| compound | symmetry | system | functional | result | observed |
|---|---|---|---|---|---|
| Ca2PtO4 | Cmmm | - | evGW0@r2SCAN | theoretical smallest direct gap 3.973 eV | - |
| lithia (Li2O) | Fm-3m | uniaxial [111] strain of +1.5% | HSE06@PBE | theoretical smallest direct gap 7.009 eV | - |
| Ba4N2HI | R-3m | uniaxial [0001] strain of +1.5% | TASK | theoretical smallest direct gap 2.252 eV | - |
| Ca2MgSe3 | P-3m1 | fixed Ca2MgS3 cell | evGW0@r2SCAN | theoretical smallest direct gap 4.752 eV | - |
| HfSi2O6 | Cm | fixed HfTi2O6 cell | TPSSh | theoretical smallest direct gap 3.408 eV | - |
| RbHg2InSe4 | I222 | - | HSE06 hybrid DFT | theoretical smallest direct gap 2.410 eV | - |
| InSbGeTe4 | R3m | biaxially strained by +2% in the (0001) plane, cell otherwise fixed | HSEsol+SOC | theoretical smallest direct gap 0.538 eV | - |
| MgZn3O4 | P-4m2 | biaxial ε∥ = +2%, (001) plane | HSE06 hybrid DFT | theoretical smallest direct gap 2.884 eV | Mg0.25Zn0.75O (alloy, wurtzite, P63mc): band gap 3.8 eV (film, 300 K, optical absorption) |
| Hg2ZnSe3 | P3m1 | at 8 GPa | HSE06 hybrid DFT | theoretical smallest direct gap 0.593 eV | - |
| InAl3Sb4 | Pmm2 | - | HSE06 hybrid DFT | theoretical smallest direct gap 1.611 eV | - |
| ZnBeSe2 | I-42d | +3% shear strain between [110] and [001] | r2SCAN meta-GGA | theoretical smallest direct gap 3.045 eV | - |
| Fr2KInH2F4 | I4/mmm | - | DD-r2SCANH+SOC | theoretical smallest direct gap 8.704 eV | - |
| SnZrF6 | R-3 | - | GW (G0W0 from r2SCAN) | theoretical smallest direct gap 7.402 eV | - |
| SrSbS2Cl | C2/m | - | DD-r2SCANH | theoretical smallest direct gap 2.774 eV | - |
| Ag4LiI5 | R-3m | fixed Na4LiI5 cell | HISS+SOC | theoretical smallest direct gap 2.599 eV | - |
| Al2AsSb | Pmn21 | - | HSE06 hybrid DFT | theoretical smallest direct gap 1.510 eV | - |
| Sr4SnTe5 | I4/mmm | - | BLYP | theoretical smallest direct gap 0.969 eV | - |
| tetragonal perovskite strontium hafnium oxide | - | biaxial ε∥ = +4.5%, (100) plane | DFT-LDA | theoretical smallest direct gap 3.493 eV | SrHfO3 (Pnma): band gap 6.1 eV (film, spectroscopic ellipsometry) |
| wurtzite CdSe | P63mc | +2% biaxial strain in the (10-10) plane | GGA-PBEsol | theoretical smallest direct gap 0.387 eV | unstrained CdSe (hexagonal, P63mc): band gap 1.7 eV |
| Cu3Ga3SiSe8 | P-4 | - | r2SCAN+SOC | theoretical smallest direct gap 1.169 eV | - |
| Na2HgGeTeSSe2 | P1 | - | HSE06 hybrid DFT | theoretical smallest direct gap 1.433 eV; hole mass (harmonic mean over directions) 0.816 m_e | - |
| SnSi3 | R-3m | - | HSE06 hybrid DFT | theoretical smallest direct gap 0.874 eV | - |
| rutile germanium oxide | - | uniaxial [110] strain of +0.8% | TASK | theoretical smallest direct gap 3.084 eV | unstrained GeO2 (rutile, P42/mnm): band gap 4.6 eV |
| Ag2HgSnS3Se | Cm | uniaxial [010] strain of +1% | PBE0-1/3 | theoretical smallest direct gap 1.988 eV | - |